| compound | space group | case | theory | remark | result | experimental value |
|---|---|---|---|---|---|---|
| AuCu<sub>3</sub>Zn<sub>4</sub> | P4/mmm, No. 123 | neutral copper antisite on the gold site, 32-atom supercell | r2SCAN+SOC | - | mean density of states in a window of roughly ±0.4 eV centred on E<sub>F</sub> 0.248 states/eV per atom | - |
| Ga<sub>2</sub>Al<sub>3</sub> | R-3m, No. 166 | (10-11) slab, t<sub>film</sub> = 7.5 Å | HSE | doubtful: it includes the strain energy of another functional's geometry | surface energy 0.7 J m-2 | - |
| MgYSc4Se8 | R3m | neutral Sc vacancy (4-fold site), 28-atom cell, from the pure elements | SevenNet-l3i5 (machine-learned potential) | - | defect formation energy 3.4 eV | - |
| Sr<sub>3</sub>YPd<sub>4</sub> | Cm, No. 8 | - | PET-MAD-S 1.6 (machine-learned potential) | - | transverse acoustic velocity v<sub>T</sub> in polycrystalline form 1.732 km s⁻¹; Debye temperature derived from elastic moduli 196.0 K | - |
| wurtzite ZnSe | P63mc | - | HISS | - | calculated width of the largest electronic gap close to E<sub>F</sub> 2.971 eV; calculated gap between the highest occupied and lowest unoccupied levels 2.971 eV | band gap = 2.8 eV (wurtzite, 0 K, direct) |
| WTi<sub>3</sub>C<sub>4</sub> | I4/mmm, No. 139 | (100) slab, t<sub>film</sub> = 8.6 Å | r²SCAN | - | surface energy 1.6 J m-2 | - |
| CsRbHg<sub>3</sub>Sn<sub>2</sub>S<sub>8</sub> | P1, No. 1 | - | HSE | doubtful: it relaxed to a cell whose proportions differ from the given one's by over 8% | Voigt–Reuss–Hill shear modulus 3.60 GPa; E<sub>VRH</sub> 9.03 GPa; mixing energy relative to Cs<sub>2</sub>Hg<sub>3</sub>Sn<sub>2</sub>S<sub>8</sub> and Rb<sub>2</sub>Hg<sub>3</sub>Sn<sub>2</sub>S<sub>8</sub> in the P-1 structure 0.515 meV atom⁻¹; Poisson's ratio from the Hill-averaged bulk and shear moduli 0.253; polycrystalline longitudinal elastic wave velocity v<sub>l</sub> 1.552 km s⁻¹; transverse acoustic velocity v<sub>T</sub> in polycrystalline form 0.892 km s⁻¹ | - |
| Sc<sub>3</sub>HfCu<sub>2</sub> | P4mm, No. 99 | (110) slab, t<sub>film</sub> = 9.0 Å | HSE | doubtful | work function Φ 3.4 eV | - |
| Co4Ni3 | P63/m | (0001) surface, 5.9 Å film | PBEsol+DMFT | - | calculated electronic band gap 0.0 eV | - |
| Sc<sub>3</sub>Pd<sub>2</sub>Al<sub>3</sub>Si | P-62m, No. 189 | (10-10) slab, t<sub>film</sub> = 18.4 Å | HSE | - | work function Φ 3.5 eV | - |
| CaRh6As4 | P-6m2 | neutral H interstitial, 33-atom cell | r2SCAN-L | - | mean density of states in a window of roughly ±0.4 eV centred on E<sub>F</sub> 0.467 states/eV per atom | - |
| ZrIrGa<sub>2</sub> | Cmcm, No. 63 | - | r2SCAN+rVV10 | - | heat of formation -0.8 eV per atom | - |
| Cu2ZnSiSSe3 | Cm | - | HSEsol | - | calculated smallest direct gap 1.695 eV | - |
| RbAuZnS<sub>2</sub> | C2/m, No. 12 | bromine incorporated on the sulfur sublattice, 1/12 substitution | HSE | doubtful: it includes the strain energy of another functional's geometry | energy of substitution 1.3 eV | - |
| HfW<sub>2</sub>TiO<sub>8</sub> | Immm, No. 71 | (001) slab, t<sub>film</sub> = 6.9 Å | HSE | - | calculated electronic band gap 0.0 eV | - |
| NbWSe<sub>2</sub>Te<sub>2</sub> | Cm, No. 8 | - | HISS | - | mean density of states in a window of roughly ±0.4 eV centred on E<sub>F</sub> 0.424 states/eV per atom | - |
| SnGe<sub>5</sub>Se<sub>5</sub>Te | P3m1, No. 156 | bismuth incorporated on the tin sublattice, 1/4 substitution | GGA-PBEsol | doubtful | energy of substitution 0.8 eV | - |
| Sn<sub>4</sub>Ge<sub>4</sub>Se<sub>5</sub>Te<sub>3</sub> | Pm, No. 6 | two-dimensional crystal, number of layers: 2 | MS1 | doubtful: the cells may differ in a second way, such as a distortion that only some of them made, so their differences needn't come from the stated change | calculated electronic band gap 0.4 eV | - |
| Ca3IrNi6B2 | C2/m | - | r²SCAN | - | mean density of states in a window of roughly ±0.4 eV centred on E<sub>F</sub> 0.511 states/eV per atom | - |
| CaHf3N4 | P63/mmc | Cd substituting for Ca, 1 in 6 | PET-MAD-S 1.6 (machine-learned potential) | - | energy of substitution 3.2 eV | - |
| Pb6SSe2Te3 | P3m1 | Sb substituting for Pb (site 1 of 6), 1 in 18 | GGA-PBEsol | - | energy of substitution 1.2 eV | - |
| CoPd3Ni4 | I4/mmm | - | PBEsol+DMFT | - | largest persistent d-electron local moment in the paramagnet 1.765 μ_B; largest instantaneous d-electron local moment 1.936 μ_B | - |
| Y3Ir2Ga9 | C2/m | Si substituting for Ga (8-fold site), 1 in 18 | GGA-PBEsol | - | mean density of states in a window of roughly ±0.4 eV centred on E<sub>F</sub> 0.260 states/eV per atom | - |
| SrCaIr4In4 | Cmmm | - | rev-vdW-DF2 | - | heat of formation -0.3 eV per atom | - |
| USi<sub>3</sub> | Pm-3m, No. 221 | (111) slab, t<sub>film</sub> = 11.5 Å | N12 | doubtful: it includes the strain energy of another functional's geometry | surface energy 1.9 J m-2 | - |
| HfSeTe | P3m1, No. 156 | - | rVV10 | - | mean density of states in a window of roughly ±0.4 eV centred on E<sub>F</sub> 0.232 states/eV per atom | - |
| GdCuIn | P-62m, No. 189 | (10-10) slab, t<sub>film</sub> = 6.4 Å | GGA-PBEsol | - | mean density of states in a window of roughly ±0.2 eV centred on E<sub>F</sub> 1.427 states/eV per atom; degree of spin polarisation around E<sub>F</sub> -34.74 %; largest local spin magnetic moment μ<sub>spin</sub> 7.030 μ_B | - |
| NiAg<sub>8</sub> | I4/mmm, No. 139 | palladium incorporated on the silver sublattice (next to 10 Ag and 2 Ni), 1/24 substitution | r²SCAN | - | cell length a 8.562 angstrom; cell parameter along the c axis 4.024 angstrom; doped-site bond distance d<sub>avg</sub>, averaged over the 12 nearest neighbours 2.829 angstrom; ΔV<sub>atom</sub>/V<sub>atom</sub> -0.629 % | - |
| BiTaO<sub>4</sub> | P-1, No. 2 | iron incorporated on the tantalum sublattice (site 2 of 2), doped with 25% iron | r²SCAN | - | net spin magnetic moment per cell 5 μ_B; largest local spin magnetic moment μ<sub>spin</sub> 3.994 μ_B | - |
| LaAuGa<sub>2</sub>Al<sub>4</sub> | P4/mmm, No. 123 | mercury incorporated on the gold sublattice, doped with 12.5% mercury | HSE | doubtful | mean density of states in a window of roughly ±0.4 eV centred on E<sub>F</sub> 0.249 states/eV per atom | - |
| Ta<sub>2</sub>Ni<sub>3</sub> | P4/nmm, No. 129 | (110) slab, t<sub>film</sub> = 6.6 Å | GGA-PBEsol | - | work function Φ 4.7 eV | - |
| AuSn | P4/mmm | - | GGA-PBEsol | - | volume 21 Å³/atom | AuSn (P63/mmc): volume = 22.35 Å³/atom (diffraction) |